Calculated properties

| Formula | Symmetry | Method | Result | experiment |
|---|---|---|---|---|
| Cd3SSe2 | Imm2 | DFT (PBE) | ρ 5.116 g/cm^3; mean nearest-neighbour (NN) spacing 2.610 Å; unit-cell edge length a 4.321 Å; length of lattice vector b 12.97 Å; c-axis length 6.108 Å; mean Cd-site bond distance (CN = 4) 2.647 Å | - |
| LaCuAsCl | R3m | DFT (PBE) | ρ 3.812 g/cm^3; mean nearest-neighbour (NN) spacing 2.379 Å; unit-cell edge length a 4.648 Å; c-axis length 21.85 Å; As-site bond distance averaged over the first neighbor shell 2.239 Å | - |
| Sb2Ba2CuO6 | I4/mmm | DFT (PBE) | ρ 6.122 g/cm^3; mean nearest-neighbour (NN) spacing 2.196 Å; unit-cell edge length a 3.724 Å; c-axis length 26.51 Å; mean Sb-site bond distance (CN = 2) 2.289 Å | - |
| PbAg2ZrTe4 | Cmm2 | DFT (PBE) | ρ 5.746 g/cm^3; mean nearest-neighbour (NN) spacing 2.839 Å; unit-cell edge length a 9.039 Å; length of lattice vector b 9.862 Å; c-axis length 6.643 Å; mean Pb-site bond distance (CN = 10) 3.514 Å | - |
| SnMgS2 | I4mm | PBE+D3(BJ) | ρ 4.085 g/cm^3; mean nearest-neighbour (NN) spacing 2.512 Å; unit-cell edge length a 3.845 Å; c-axis length 11.39 Å; mean Mg-site bond distance (CN = 3) 2.624 Å | - |
| Cs5AuSb2 | R-3m | DFT (PBE) | ρ 4.826 g/cm^3; mean nearest-neighbour (NN) spacing 3.465 Å; unit-cell edge length a 6.555 Å; c-axis length 30.65 Å; Cs-site bond distance averaged over the first neighbor shell 4.185 Å | - |
| TaW3S6Te2 | P-6m2 | PBE+D3(BJ) | ρ 8.481 g/cm^3; mean nearest-neighbour (NN) spacing 2.506 Å; unit-cell edge length a 3.264 Å; c-axis length 25.04 Å; mean W-site bond distance (CN = 6) 2.522 Å | - |
| AgInS2 | R-3m | DFT (PBEsol) | ρ 6.216 g/cm^3; mean nearest-neighbour (NN) spacing 2.661 Å; unit-cell edge length a 3.762 Å; c-axis length 18.75 Å; shortest Ag–X distance (X any atom) 2.706 Å | a = 3.76, c = 19.364 Å (diffraction); AgInS2 (chalcopyrite, I-42d): density 5 g/cm³ (X-ray) |
| CuBi2 | I4/mmm | PBE+D3(BJ) | ρ 11.14 g/cm^3; mean nearest-neighbour (NN) spacing 2.936 Å; unit-cell edge length a 3.386 Å; c-axis length 12.52 Å; mean Bi-site bond distance (CN = 13) 3.355 Å | - |
| B2 NiGa | Pm-3m | DFT (PBE) | ρ 8.566 g/cm^3; mean nearest-neighbour (NN) spacing 2.529 Å; unit-cell edge length a 2.920 Å; mean Ga-site bond distance (CN = 8) 2.529 Å | a = 2.88 Å (CsCl type) |
| SrNbRu2Si2 | P4mm | DFT (PBE) | ρ 6.046 g/cm^3; mean nearest-neighbour (NN) spacing 2.597 Å; unit-cell edge length a 4.092 Å; c-axis length 7.197 Å; mean Nb-site bond distance (CN = 9) 2.810 Å | - |
| ZrCoGe2 | Pmc21 | DFT (PBEsol) | ρ 7.781 g/cm^3; mean nearest-neighbour (NN) spacing 2.459 Å; unit-cell edge length a 3.004 Å; length of lattice vector b 6.812 Å; c-axis length 6.162 Å; mean Co-site bond distance (CN = 6) 2.425 Å | - |